Simulation summary

* FeIrNiGa (F-43m): TM net magnetization 0.92 μB per atom
* TaCo (P4/nmm), on the lattice of TaRh: DFT (r2SCAN) net magnetization 0.67 μB per atom
* Mn2IrRh2PtAl2 (I-4): DFT (r2SCAN) net magnetization 1.15 μB per atom
* Co2Ag3Al3 (P4/mmm), at 5 GPa: DFT (PBEsol) net magnetization 0.10 μB per atom
* Na2MnS2 (Ibam), on the lattice of Na2CoS2: DFT-LDA net magnetization 0.99 μB per atom
* TiOsFeAl (F-43m), (001) biaxial strain, ε = +3.6%: DFT (PBEsol) net magnetization 0.21 μB per atom
* Ru2Ir9Co (P4/mmm), (001) biaxial strain, ε = -2.4%: DFT (r2SCAN) (remark: doubtful) net magnetization 0.18 μB per atom
* Mn5Fe4Pd (P4/mmm): DFT-LDA net magnetization 1.58 μB per atom
* Ti2TaAlIr4Co8 (Fmm2): DFT (PBEsol) net magnetization 0.16 μB per atom
* CsCrSb2S7 (C2), spin spiral with a rotation angle of 120°: DFT (r2SCAN) net magnetization 0.00 μB per atom
* UCu2Si2 (I4/mmm): LDA (VWN) net magnetization 0.44 μB per atom [measured: net moment 0.35 μB/atom (at 2 K, by magnetisation measurements, on a single crystal)]
* CuHgF5 (C2/m): SCAN+rVV10 net magnetization 0.26 μB per atom
* TiCo (Pm-3m), -1% biaxial strain in the (110) plane: BEEF-vdW net magnetization 0.44 μB per atom
* HfMnAg (I4mm): hybrid DFT (HSE06) net magnetization 1.04 μB per atom
* VPt3Se4Te4 (P3m1), AFM stacking of FM (10-10) layers: r2SCAN+D3(BJ) net magnetization 0.00 μB per atom
* CrFe2Ni9 (P4/mmm): DFT-LDA net magnetization 0.92 μB per atom
* WTi3O8 (Immm), +2.4% biaxial strain in the (001) plane, other dimensions held: DFT (PBEsol) net magnetization 0.10 μB per atom
* Fe3GeO4 (I-42m): hybrid DFT (HSE06) (remark: not the ground state) net magnetization 1.50 μB per atom
* CuCl2, freestanding sheet, uniaxial strain of -1.2% in the sheet plane, transverse to the shortest primitive vector: r2SCAN+D4 net magnetization 0.33 μB per atom
* Cu3Au-type Ni3In: hybrid DFT (HSE06) net magnetization 0.35 μB per atom
* UIr2 (Fd-3m): DFT (PBEsol) net magnetization 0.35 μB per atom
* CsCl-type NiO: SCAN+rVV10 (remark: not the ground state) net magnetization 1.00 μB per atom
* MoAu8 (I4/mmm), at the lattice parameters of MoIr8: HISS net magnetization 0.42 μB per atom
* Mn2PtCu8 (C2/m): DFT (PBEsol) (remark: not the ground state) net magnetization 0.69 μB per atom